| crystal | space group | system | theory | result | experimental value |
|---|---|---|---|---|---|
| AsGaGeSe | No. 156 | keeping the GeGaAsS lattice | LDA (VWN) | theoretical smallest valence-to-conduction band gap at the same k-point 0.540 eV | - |
| stannite Cu2SiTe4Zn | No. 121 | under uniaxial strain of +0.75% in the [110] direction | B3LYP | theoretical smallest valence-to-conduction band gap at the same k-point 1.222 eV; ΔE vs. the undeformed cell 0.332 meV/atom; uniaxial normal stress (compression negative) 0.490 GPa | unstrained Cu2SiTe4Zn (tetragonal, I-42m): band gap = 1.47 eV |
| AgCNO | No. 11 | - | r²SCAN+D3(BJ) | theoretical smallest valence-to-conduction band gap at the same k-point 3.486 eV | - |
| Cd2GeSe4 | No. 121 | (001) plane strained biaxially by +0.8% | r²SCAN+D3(BJ)-ATM | theoretical smallest valence-to-conduction band gap at the same k-point 1.919 eV | - |
| Ca3O7Sn2 | No. 65 | - | HSE06 | theoretical smallest valence-to-conduction band gap at the same k-point 3.803 eV | - |
| Cl2LiTl | No. 63 | (010) plane strained biaxially by -3% | HSE06 | theoretical smallest valence-to-conduction band gap at the same k-point 4.531 eV | - |
| Zr3SeS5 | R3 | - | evGW0@r²SCAN | theoretical smallest valence-to-conduction band gap at the same k-point 2.332 eV | - |
| AsB4PSb2 | No. 25 | - | HSE06 | theoretical smallest valence-to-conduction band gap at the same k-point 0.945 eV | - |
| AlN2Sc | No. 160 | P = 16 GPa | GLLB-SC | theoretical smallest valence-to-conduction band gap at the same k-point 5.692 eV | - |
| HfPtSSe3 | No. 156 | (0001) plane strained biaxially by +3% | rMGGAC | theoretical smallest valence-to-conduction band gap at the same k-point 1.378 eV | - |
| BiHf2NaO6 | No. 44 | - | r²SCAN+D3(BJ)-ATM | theoretical smallest valence-to-conduction band gap at the same k-point 3.790 eV | - |
| FeSi-type GeRu | - | under uniaxial strain of +1% in the [111] direction | HSE12s | theoretical smallest valence-to-conduction band gap at the same k-point 0.716 eV; ΔE vs. the undeformed cell 1.485 meV/atom; uniaxial normal stress (compression negative) 3.530 GPa | unstrained GeRu (B20 cubic, P213): band gap = 0.15 eV (ceramic, electrical resistivity) |
| CaCdH6Ru | No. 8 | keeping the BaRuCdH6 lattice | DD-PBE0 | theoretical smallest valence-to-conduction band gap at the same k-point 3.212 eV | - |
| AlB3N4 | No. 6 | - | DD-PBE0 | theoretical smallest valence-to-conduction band gap at the same k-point 5.130 eV | - |
| Al2GaLu2N5 | No. 166 | under uniaxial strain of -3.6% in the [1-100] direction | PBEsol | theoretical smallest valence-to-conduction band gap at the same k-point 1.580 eV | - |
| Al2CdS4 | No. 166 | keeping the MgAl2S4 lattice | HSE06+D3(BJ) | theoretical smallest valence-to-conduction band gap at the same k-point 2.638 eV | unstrained Al2CdS4 (I-4): band gap = 3.94 eV (single crystal, 85 K, transmittance and reflectance) |